Calculated properties

formula	symmetry	system	theory	remark	result	measured
WGeTi	No. 107	-	DFT-PBEsol	-	electronic DOS in a window of about ±0.2 eV centered on the Fermi energy 0.470 states/eV per atom; Fermi velocity averaged over the Fermi surface 3.447 10⁵ m/s; shear modulus (VRH average) 103.6 GPa; E_VRH 264.6 GPa; c11 310.1 GPa; c12 146.7 GPa	-
PtAl	R-3m	-	MACE-MPA-0 (machine-learned potential)	-	V/N 15.0 Å3/atom	-
ZrNbC	No. 160	-	DFT-PBEsol	-	lowest ω_opt(Γ) (< 0 if imaginary) 179.8 cm⁻¹	-
cubic BAs	F-43m	-	GFN1-xTB (tight binding)	-	electron effective mass 0.35 m_0	-
fluorite-type cobalt disilicide	-	+1.5% [001] uniaxial strain, lateral dimensions fixed	DFT-r2SCAN	without LO-TO splitting	top zone-centre optical mode 338 cm⁻¹	-
titanium dichloride	No. 225	-	DFT-PBEsol	-	calculated band gap 0.82 eV	-
MoGeC2	No. 160	in the MoSiC2 lattice	DFT-PBEsol	-	ρ0λ within the basal plane 14.58 10⁻¹⁶ Ω m²; ρλ figure of merit for c-axis transport 42.58 10⁻¹⁶ Ω m²	-
B2 RhAl	Pm-3m	-	DFT (LDA)	-	c44 123.9 GPa; Poisson's ratio (Voigt–Reuss–Hill average) 0.302; longitudinal wave speed cL in a polycrystal 6.591 km s⁻¹; vt (polycrystal) 3.513 km s⁻¹; Debye temperature from elastic constants 499.0 K	-
oldhamite (calcium sulfide)	-	-	PW91	-	hole effective mass (harmonic mean over directions) 0.491 m_0	-
ordered Cd0.5Hg0.5S	No. 115	-	DFT-PBEsol	-	bulk modulus B0 61 GPa	-
W3Ta	P42/mmc	on the lattice of W3Mo	RPBE	-	electronic DOS in a window of about ±0.2 eV centered on the Fermi energy 0.604 states/eV per atom	-
Pt2CuAl	No. 119	-	DFT-PBEsol	-	ρ0λ within the basal plane 15.26 10⁻¹⁶ Ω m²; ρλ figure of merit for c-axis transport 6.610 10⁻¹⁶ Ω m²; Poisson's ratio (Voigt–Reuss–Hill average) 0.402; longitudinal wave speed cL in a polycrystal 4.357 km s⁻¹; vt (polycrystal) 1.763 km s⁻¹; Debye temperature from elastic constants 247.5 K	-
BaCd2Sb2	No. 164	-	PET-OMAD-S (machine-learned potential)	without LO-TO splitting	top zone-centre optical mode 137 cm⁻¹	-
calcite-type zinc carbonate	-	-	PET-OMAD-S (machine-learned potential)	-	V/N 9.3 Å3/atom	volume 9.39 Å³/atom (diffraction)
fluorite cadmium fluoride	No. 225	+1.6% biaxial strain parallel to (001)	DFT (LDA)	-	calculated band gap 2.66 eV	unstrained CdF2 (Fm-3m): band gap 7.8 eV (an indirect gap, at an unstated temperature)
CdI2-type palladium ditelluride	-	-	DFT-PBEsol	-	electronic DOS in a window of about ±0.2 eV centered on the Fermi energy 0.463 states/eV per atom; Fermi velocity averaged over the Fermi surface 7.087 10⁵ m/s; free-carrier plasma energy averaged over all directions 5.794 eV; free-carrier plasma energy in the ab plane 5.989 eV; unscreened plasma frequency along c 5.384 eV; ⟨ρλ⟩ (orientational average) 12.36 10⁻¹⁶ Ω m²	plasma energy 4.5 eV (in the basal plane, 10 K, infrared reflectivity), plasma energy 4.5 eV (roughly, in the basal plane, at a low temperature, from the optical conductivity's spectral weight, on a single crystal)